First-principles data

crystal, space group, system, theory, remark, result, measured
Nb2SnTe6, -, two-dimensional structure, PBE, doubtful: it includes the strain energy of another functional's geometry, formation energy -0.29 eV/atom, -
trirutile-type MgO6Ta2, -, -1.6% strain applied along the [001] axis, PW91, -, theoretical smallest direct gap 3.030 eV, "MgO6Ta2 (P42/mnm): optical gap = 4.28 eV (at an unstated temperature, from the absorption edge in transmission, on a single crystal)"
ordered Hf0.25Ti0.75O2, "C2/m, #12", +0.75% shear deformation between [100] and [010], GFN1-xTB (tight binding), doubtful, mean electron effective mass 1.30 m_e, -
C4HfSi3, "P3m1, #156", -, r²SCAN, -, theoretical smallest direct gap 1.615 eV, -
Cu2InO4Sc, "P-3m1, #164", -, PBE+U+D3(BJ), without LO-TO splitting, highest zone-center phonon frequency 703 cm-1, -
face-centered cubic Au, -, -, LDA, -, bulk modulus 194 GPa, bulk modulus = 171 GPa (isothermal)
TiNbSi2, Immm, -3.6% uniaxial strain along [010], PET-MAD-S 1.6 (machine-learned potential), -, lowest optical phonon at the zone centre (negative if imaginary) 71.76 cm⁻¹, -
hexagonal CdH2O2, -, (0001) plane strained biaxially by +1%, r2SCAN+D3(BJ), -, strain normal to the (0001) plane -0.907 %, -
D022 Al3Mo, -, +1.6% strain applied along the [110] axis, PBEsol, -, lattice constant a 3.806 Å; lattice constant c 8.273 Å; density 4.903 g/cm³; mean distance to the nearest neighbour 2.670 Å; shortest distance from Mo to its first shell of neighbours 2.670 Å; longest distance from Mo to its first shell of neighbours 2.810 Å, -
ordered Sn0.5Ge0.5S2, -, two-dimensional structure, PBE, -, ionization energy 6.47 eV, -
MgO4Se, "Cmcm, #63", "+3% (001) biaxial strain, out-of-plane dimension fixed", HSE06@PBE, -, theoretical smallest direct gap 4.818 eV, -
CZr, "P6_3/mmc, #194", initialized in the P63/mmc phase, PBEsol, -, formation energy -0.79 eV/atom, "CZr (fcc, Fm-3m): formation enthalpy = -184.6 kJ/mol (298 K)"